Calculated properties

formula	space group	case	functional	remark	result	expt.
Zr3RuW2Si3	Amm2, No. 38	-	PBE	-	ΔE_f -0.7 eV atom⁻¹	-
ordered InP0.5As0.5	-	thin (11-20)-oriented layer, ~10 Å thick ({110} of the parent cubic lattice), outermost In replaced by Sb	PBEsol	-	electronic density of states near the Fermi level (within about 0.2 eV) 0.680 states/eV per atom	-
Co2Si-type Ni2Ge(001)	-	d_slab = 7.3 Å	LDA	doubtful: it includes the strain energy of another functional's geometry	surface energy 2.4 J/m2	-
K4HgP2	R-3m, No. 166	Rb substitutional on K (10-fold site), 1 out of 16	MACE-MPA-0 (machine-learned potential)	-	energy of substitution 0.1 eV	-
SnGeSi2O8	Pmmm	neutral O vacancy (next to 1 O, 2 Si and 1 Sn), 36-atom cell	PBEsol	-	mean radial shift ⟨Δr⟩ of the defect's first neighbours (negative if inward) -0.208 Å; max. displacement of host atoms 0.831 Å	-
CoPAs2Cl2	C2, No. 5	-	rev-vdW-DF2	-	largest single-site spin moment (m_max) 1.575 μB	-
Fe6Ga2C	P4/mmm, No. 123	Zn substitutional on Ga, 25% Zn doping	PBEsol	-	electronic density of states near the Fermi level (within about 0.4 eV) 0.815 states/eV per atom; spin polarisation in the vicinity of the Fermi level -47.47 %; total magnetic moment per cell 21.17 μB; largest single-site spin moment (m_max) 2.243 μB	-
Ba5Al9	R-3m, No. 166	-	PBE+D3	-	computed energy gap 0.0 eV	-
TiBrCl(100)	P4/nmm, No. 129	d_slab = 6.9 Å	PBEsol	-	magnetic moment 0.7 μB/atom	-
Sb2Se3	Pnma, No. 62	I substitutional on Se (2-fold site), 1 out of 24	PBE+D3(BJ)	-	unit-cell edge length a 11.70 Å; unit-cell parameter b 4.037 Å; lattice parameter c 11.37 Å; mean dopant–neighbour distance over the 2 closest atoms 3.054 Å; per-atom volume change ΔV/V_0 2.005 %	-
CuPt-ordered GaP0.5As0.5(11-20)	-	d_slab = 4.0 Å	RPBE	-	VBM depth below vacuum 5.2 eV	-
β-AlGaO3(100)	-	d_slab = 11.8 Å	HSE06@PBE	-	VBM depth below vacuum 8.5 eV	-
Cd2SnO4	Pbam	(010) surface, 10.0 Å film	PBEsol	-	VBM depth below vacuum 6.0 eV	-
Hf4Co7Ge6	Im-3m	neutral Co vacancy (4-fold site), 34-atom cell, from the pure elements	r2SCAN	-	defect formation energy 1.5 eV	-
cotunnite-type CaH2	Pnma	(010) surface, 8.8 Å film	PBEsol	-	VBM depth below vacuum 4.3 eV	-
Sb2S3	Pnma, No. 62	-	r2SCAN	doubtful: it includes the strain energy of another functional's geometry	ΔE_f -0.3 eV atom⁻¹	formation enthalpy = -36 kcal/mol (298 K)
Te	Pm-3m	(001) surface, 12.8 Å film	r2SCAN	-	electronic density of states near the Fermi level (within about 0.2 eV) 0.521 states/eV per atom	-
ZrAs2	Pnma	(001) surface, 18.0 Å film	PBEsol	-	surface energy 1.5 J/m2	-
pyrite CuS2	-	-	LDA	-	computed energy gap 0.0 eV	band gap = 0 eV (a metal, no gap)
Co3NiSi8	I4/mmm, No. 139	neutral interstitial Ni, calculated in a cell of 24 atoms	AM05	-	electronic density of states near the Fermi level (within about 0.4 eV) 0.235 states/eV per atom	-
In2NAs(11-20)	P3m1, No. 156	d_slab = 3.9 Å	PBE+D3(BJ)	-	electron affinity (EA) 3.7 eV	-
TiTaRu2(110)	Fm-3m, No. 225	d_slab = 4.4 Å	PBE	-	workfunction 4.3 eV	-
Li2CdSiO4	C2/m, No. 12	ε_biaxial = -2.4%, strain plane (001) in the ordered-cell basis	HSE06@PBE	-	computed maximum gap around the Fermi energy 3.855 eV; computed occupied-unoccupied gap 3.855 eV	-
hcp Co(0001)	P6_3/mmc, No. 194	d_slab = 4.0 Å	LDA	-	electronic density of states near the Fermi level (within about 0.2 eV) 0.892 states/eV per atom; spin polarisation in the vicinity of the Fermi level -61.09 %; largest single-site spin moment (m_max) 1.702 μB	-